{"formula": "TiVO4", "sg": "C2/m", "xc": "PET-OMat-S (machine-learned potential)", "remark": "without LO-TO splitting", "maximum zone-center phonon frequency (no LO-TO splitting) [cm^-1]": 817}
{"formula": "Mo-Ni compound MoNi₅", "sg": "Cmmm, orthorhombic", "xc": "r2SCAN", "lattice parameter a [Å]": 3.566, "b lattice parameter [Å]": 10.54, "c-axis lattice parameter [Å]": 3.578, "mass density [g cm⁻³]": 9.621, "⟨dNN⟩ [Å]": 2.483, "shortest interatomic contact [Å]": 2.481}
{"formula": "chalcopyrite MgP₂Si", "case": "rhenium-on-magnesium substitution, 1 in every 16 substituted", "xc": "AM05", "computed largest gap near EF [eV]": 0.406, "computed electronic gap between occupied and empty levels [eV]": 0.000, "experiment": "undoped MgP2Si (chalcopyrite, I-42d): band gap = 2.34 eV (UV-vis-NIR transmittance)"}
{"formula": "MoS₃SeW", "case": "indium-on-tungsten substitution in a sheet, 1 in every 6 substituted", "xc": "PBEsol", "lattice parameter a [Å]": 3.218, "b lattice parameter [Å]": 5.584, "thickness t measured between outermost atomic centres [Å]": 3.336, "mean distance between the dopant and its 6 nearest neighbours [Å]": 2.621, "relative change in area per atom [%]": 2.966}
{"formula": "Ag-Al compound AgAl₆", "sg": "R3̄m, rhombohedral", "case": "(112̄0) surface, slab thickness = 7.2 Å", "xc": "PBEsol", "density of states N(E) averaged over approximately EF ± 0.2 eV [states/eV per atom]": 0.411}
{"formula": "PtPdAgGa", "sg": "P4mm", "case": "Zn substituting for Pt, 10% Zn", "xc": "r2SCAN", "density of states N(E) averaged over approximately EF ± 0.4 eV [states/eV per atom]": 0.287}
{"formula": "magnesium thallium tin telluride MgTl₂SnTe₄", "sg": "I4̄2m, tetragonal", "case": "aluminum-on-tin substitution, 1 in every 4 substituted", "xc": "r2SCAN+SOC", "remark": "doubtful: it includes the strain energy of another functional's geometry", "substitutional energy [eV]": -0.22}
{"formula": "1T-S₂V", "case": "antimony-on-vanadium substitution, 1 in every 9 substituted", "xc": "rVV10", "substitutional energy [eV]": 2.57}
{"formula": "lanthanum lutetium tungsten oxide LaLuW₂O₈", "sg": "C2, monoclinic", "xc": "PET-OMAD-S (machine-learned potential)", "bulk modulus K [GPa]": 98}
{"formula": "copper niobium oxide Cu₃Nb₂O₈", "sg": "P1̄, triclinic", "case": "gallium-on-niobium substitution, 1 in every 4 substituted", "xc": "HSE12s", "remark": "not the ground state", "computed largest gap near EF [eV]": 2.691, "computed electronic gap between occupied and empty levels [eV]": 2.691, "net spin magnetization integrated over the cell [Bohr magnetons]": 4, "maximum spin magnetic moment on a single atom [Bohr magnetons]": 0.829, "experiment": "Cu3Nb2O8 (P-1): band gap = 2.5 eV (film, 145 nm, 295 K, UV-vis absorption edge)"}
{"formula": "AsBiGa₄P₂", "sg": "P4̄2m, tetragonal", "xc": "GFN1-xTB (tight binding)", "speed of sound (shear waves, polycrystal) [km s⁻¹]": 2.201, "θD from elastic constants [K]": 246.5}
{"formula": "AlSiTe", "sg": "R3̄m, rhombohedral", "case": "freestanding sheet, 1 monolayer", "xc": "HSE06", "electron effective mass m* [m0]": 0.37}